{"formula": "monoclinic C16H11BrO", "sg": "P21/c", "case": "under 3 GPa pressure", "xc": "HSE06+D3", "calculated VBM–CBM gap [eV]": 2.48}
{"formula": "tetragonal BePb4SSe4", "sg": "I4/m", "xc": "PET-MAD-S 1.6 (machine-learned potential)", "softest optical mode frequency at q = 0 (negative if unstable) [1/cm]": -283.4}
{"formula": "tetragonal Tl2VSCl5", "sg": "I4mm", "xc": "DFT (PBEsol)", "volume per atom [Å^3/atom]": 24.0}
{"formula": "monoclinic LaRuGe2", "sg": "P21/m", "xc": "DFT (PBEsol)", "volume per atom [Å^3/atom]": 20.2}
{"formula": "monoclinic Ag3HfF7", "sg": "Cm", "case": "+2.4% uniaxial strain parallel to [100]", "xc": "DFT (r2SCAN)", "calculated VBM–CBM gap [eV]": 1.98}
{"formula": "ZrTe", "sg": "Fm-3m", "xc": "PET-OMAD-S (machine-learned potential)", "bulk elastic modulus [GPa]": 97}
{"formula": "rhombohedral Ir3Co4", "sg": "R3m", "case": "+2% strain along [1-100], no Poisson relaxation", "xc": "DFT (PBEsol)", "nearest-neighbor distance averaged over all atoms [Å]": 2.515, "smallest first-neighbour distance of cobalt [Å]": 2.441, "longest Co–X distance (X = first-shell neighbor) [Å]": 2.661}
{"formula": "orthorhombic HgZn3Se2Te2", "sg": "Pmm2", "xc": "DFT (r2SCAN)", "calculated VBM–CBM gap [eV]": 0.78}
{"formula": "rhombohedral LaLuAsBi", "sg": "R3m", "case": "+3% biaxial (0001) strain at constant perpendicular cell length", "xc": "DFT (PBEsol)", "N(E) within ~0.2 eV of E_F [states/eV per atom]": 0.170, "avg. Fermi velocity v_F [10⁵ m/s]": 5.393, "strain energy per atom [meV per atom]": 21.34, "half-trace of the in-plane stress tensor (compression negative) [GPa]": 3.904}
{"formula": "cubic NbRu2Zn", "sg": "Fm-3m", "case": "keeping the WRu2Zn lattice", "xc": "MACE-MPA-0 (machine-learned potential)", "longitudinal sound speed in the polycrystalline material [km/s]": 6.527, "polycrystalline transverse sound velocity [km/s]": 3.313, "Debye temperature from elastic constants [K]": 454.8}
{"formula": "tetragonal CoRu2Cu", "sg": "P4/mmm", "xc": "DFT (PBEsol)", "E_f [eV per atom]": 0.26}
{"formula": "RuPtRhAl", "sg": "F-43m", "case": "on the lattice of RuPtNiAl", "xc": "hybrid DFT (HSE06)", "calculated VBM–CBM gap [eV]": 0.00}
{"formula": "tetragonal C8H32N4O16P4", "sg": "I-4", "case": "under 2 GPa pressure", "xc": "rVV10", "CBM effective mass [m_e]": 1.10}
{"formula": "monoclinic Zr3Pt2Si4", "sg": "C2/m", "case": "(010)-plane biaxial strain: -0.75%", "xc": "PET-OMat-S (machine-learned potential)", "strain energy per atom [meV per atom]": 1.304, "half-trace of the in-plane stress tensor (compression negative) [GPa]": -1.649}
{"formula": "trigonal Y3Zn2Ga", "sg": "P-3m1", "case": "(0001)-plane biaxial strain: +2.4%", "xc": "hybrid DFT (HSE06)", "N(E) within ~0.2 eV of E_F [states/eV per atom]": 0.618, "strain energy per atom [meV per atom]": 12.56, "half-trace of the in-plane stress tensor (compression negative) [GPa]": 3.377}
{"formula": "tetragonal RbAgHgSe2", "sg": "I-4m2", "xc": "mBEEF", "volume per atom [Å^3/atom]": 28.5}
{"formula": "Sc6ZrTi", "sg": "Pmm2", "xc": "hybrid DFT (HSE06)", "remark": "doubtful: it includes the strain energy of another functional's geometry", "E_f [eV per atom]": 0.00}
{"formula": "delafossite LaCuO2", "sg": "R-3m", "case": "-1.5% biaxial strain in the (11-20) plane", "xc": "DFT (r2SCAN)", "strain energy per atom [meV per atom]": 4.998, "half-trace of the in-plane stress tensor (compression negative) [GPa]": -2.982}
{"formula": "tetragonal CaPd5AlGa", "sg": "I4mm", "xc": "DFT (r2SCAN)", "volume per atom [Å^3/atom]": 15.8}
{"formula": "hexagonal SrLiSn", "sg": "P-6m2", "xc": "hybrid DFT (HSE06)", "remark": "doubtful", "avg. Fermi velocity v_F [10⁵ m/s]": 8.591}
{"formula": "Ni2AuIn2", "sg": "P3m1", "xc": "PET-OMat-S (machine-learned potential)", "stiffness matrix element C44 [GPa]": 30.36, "Poisson's ratio ν_H in the Hill approximation": 0.359, "longitudinal sound speed in the polycrystalline material [km/s]": 3.785, "polycrystalline transverse sound velocity [km/s]": 1.775, "Debye temperature from elastic constants [K]": 229.4}
{"formula": "tetragonal K3GaF6", "sg": "I4/m", "xc": "hybrid DFT (HSE06)", "calculated VBM–CBM gap [eV]": 8.26}
{"formula": "trigonal CoCu2", "sg": "P-3m1", "case": "(0001)-plane biaxial strain: +1.5%", "xc": "DFT (LDA)", "magnetic moment per atom [Bohr magnetons per atom]": 0.48}
{"formula": "tetragonal Nb5Se4", "sg": "I4/m", "case": "-1.5% uniaxial strain parallel to [100]", "xc": "PET-OMAD-S (machine-learned potential)", "strain energy per atom [meV per atom]": 1.320, "σ_uniaxial (tensile > 0) [GPa]": -1.512}
{"formula": "rock-salt InN", "sg": "Fm-3m", "xc": "DFT (PBEsol)", "calculated density [g/cm³]": 8.510, "nearest-neighbor distance averaged over all atoms [Å]": 2.325, "a-axis length [Å]": 4.650, "avg. NN distance at the In site (6 neighbors) [Å]": 2.325, "measured": "InN (hexagonal, P63mc): density = 6.88 g/cm³ (298 K)"}
{"formula": "cubic Pt3ZrO", "sg": "Pm-3m", "xc": "vdW-DF2", "polycrystalline shear modulus in the Voigt-Reuss-Hill approximation [GPa]": 26.85, "E_Hill [GPa]": 75.83, "stiffness matrix element C11 [GPa]": 250.9, "stiffness matrix element C12 [GPa]": 89.90, "stiffness matrix element C44 [GPa]": 10.05, "Poisson's ratio ν_H in the Hill approximation": 0.412}
{"formula": "AuCu3Sn4", "sg": "P-3m1", "xc": "SCAN", "N(E) within ~0.2 eV of E_F [states/eV per atom]": 0.308}
{"formula": "Ge4Si3C", "sg": "R3m", "case": "-1.5% biaxial strain in the (11-20) plane", "xc": "GFN1-xTB (tight binding)", "volume per atom [Å^3/atom]": 20.4}
{"formula": "rhombohedral CsBiS2", "sg": "R3m", "case": "keeping the RbBiS2 lattice", "xc": "DFT (PBEsol)", "Debye temperature from elastic constants [K]": 216.3}
{"formula": "α-Sr2VO4", "case": "(001)-plane biaxial strain: -1.5%", "xc": "DFT (r2SCAN)", "a-axis length [Å]": 3.741, "unit cell dimension c [Å]": 12.88, "calculated density [g/cm³]": 5.344, "nearest-neighbor distance averaged over all atoms [Å]": 2.099, "smallest first-neighbour distance of strontium [Å]": 2.510, "longest Sr–X distance (X = first-shell neighbor) [Å]": 2.668, "measured": "unstrained Sr2VO4 (I4/mmm): a = 3.837, c = 12.569 Å (single crystal, single-crystal diffraction)"}
{"formula": "monoclinic Sc6Se5", "sg": "C2/m", "xc": "HSE12s+SOC", "volume per atom [Å^3/atom]": 20.9}
{"formula": "V3IrNi3Si5", "sg": "R3m", "xc": "MACE-MPA-0 (machine-learned potential)", "remark": "without LO-TO splitting", "highest optical phonon frequency at Γ [1/cm]": 316}